First-principles data

formula  space group  system  functional  remark  result  observed
Mo3Al5  Fmm2, #42  cell parameters taken from Ti3Al5  HSEsol  -  computed energy band gap 0.00 eV  -
WZ aluminum arsenide  -  -2.4% [0001] uniaxial strain  AM05  -  ΔE vs. the undeformed cell 5.536 meV/atom; uniaxial stress (tension positive) -3.172 GPa  -
NaLi2Zr3Rh3Sn3  Imm2, #44  -  SG4  -  heat of formation -0.69 eV/atom  -
YAlHfN2  C2/m, #12  -  optB88-vdW  doubtful: it includes the strain energy of another functional's geometry  alloy formation enthalpy from the R-3m parent compounds Al2HfN2 and Y2HfN2 -67.38 meV/atom  -
BaNbNO2  P4mm, #99  -  DD-RSH-CAM  -  computed energy band gap 3.46 eV  BaNbNO2 (Pm-3m): band gap 2.0 eV (powder, diffuse reflectance)
Sc4In3N7  R3m, #160  -4.5% axial strain along [0001] at fixed cross-section  DFT (r2SCAN)  doubtful: two programs disagree under PBEsol  ΔE vs. the undeformed cell 30.96 meV/atom  -
CrB-type scandium monosilicide  -  -3% [010] uniaxial strain  DFT (PBEsol)  -  N(E) within ~0.2 eV of EF 0.515 states/eV per atom; mean magnitude of the group velocity on the Fermi surface 4.335 10⁵ m/s; ΔE vs. the undeformed cell 12.91 meV/atom; uniaxial stress (tension positive) -8.050 GPa  -
hexagonal-diamond germanium  -  biaxially strained by -1.2% in the (11-20) plane  optB88-vdW  -  cell volume per atom 23.8 Å³/atom  unstrained Ge (Fd-3m): volume 22.63 Å³/atom (diffraction)
BaSrAsI  R3m, #160  -  DFT (PBEsol)  -  frequency of the lowest Γ-point optical mode (negative values denote imaginary frequencies) 57.24 cm-1  -
Pd2AuAl  P4/mmm, #123  -  LAK  -  cell volume per atom 16.2 Å³/atom  -
Li2BaCaP2  P-3m1, #164  -  optB88-vdW  -  C13 27.93 GPa; C33 72.02 GPa; C44 38.61 GPa; Poisson's ratio (Voigt–Reuss–Hill average) 0.198; isotropic aggregate VP 5.486 km s⁻¹; polycrystalline shear wave velocity 3.366 km s⁻¹  -
FePTe  P21/c, #14  -  MACE-MPA-0 (machine-learned potential)  -  cell volume per atom 16.1 Å³/atom  -
Ta3Al5  Cmmm, #65  -  DFT (PBEsol)  -  heat of formation -0.22 eV/atom  -
NbPt2Al3  P4/mmm, #123  -  DFT (r2SCAN)  -  N(E) within ~0.2 eV of EF 0.395 states/eV per atom; ħω_p (directional average) 4.362 eV; ωp (basal plane) 4.161 eV; c-axis unscreened plasma energy 4.738 eV; direction-averaged ρλ 15.19 10⁻¹⁶ Ω m²; (ρλ)_ab 15.16 10⁻¹⁶ Ω m²  -
Hg5S2Te3  R3m, #160  -  r2SCAN+D3(BJ)  -  heat of formation -0.17 eV/atom  -
Ba4Cd2Sb3P  Cm, #8  cell parameters taken from Ba4Zn2Sb3P  DFT (r2SCAN)  -  frequency of the lowest Γ-point optical mode (negative values denote imaginary frequencies) 48.33 cm-1  -
chalcopyrite zinc germanium arsenide  -  biaxially strained by +2.4% in the (110) plane  DFT (r2SCAN)  -  strain component in the direction normal to (110) -1.158 %  -
ScIn2AlN4  I-4, #82  -  MACE-MPA-0 (machine-learned potential)  -  Hill-averaged shear modulus GH 52.55 GPa; polycrystalline Young's modulus (Hill) 138.4 GPa; C11 169.7 GPa; C12 106.4 GPa; C13 102.9 GPa; C33 170.5 GPa  -
Cu3SbTe3S  R3m, #160  -  hybrid DFT (HSE06)  -  N(E) within ~0.4 eV of EF 0.230 states/eV per atom; alloy formation enthalpy from the P-43m parent compounds Cu3SbS4 and Cu3SbTe4 32.48 meV/atom  -
Pb4SnTe5  C2/m, #12  -  PET-MAD-S 1.6 (machine-learned potential)  -  cell volume per atom 34.6 Å³/atom  -
Cu2HgSnTe4  I-42m  -  r2SCAN0  -  cell volume per atom 29.9 Å³/atom  -
Hf2Pb2CGe3  Pmm2, #25  -  DFT (r2SCAN)  -  frequency of the lowest Γ-point optical mode (negative values denote imaginary frequencies) -86.92 cm-1  -
SrZrSi2O7  C2, #5  biaxially strained by +2% in the (001) plane  DFT-LDA  -  computed energy band gap 4.42 eV  -
Ti2Zn2C  R-3m, #166  -  MACE-MPA-0 (machine-learned potential)  -  B0 106 GPa  -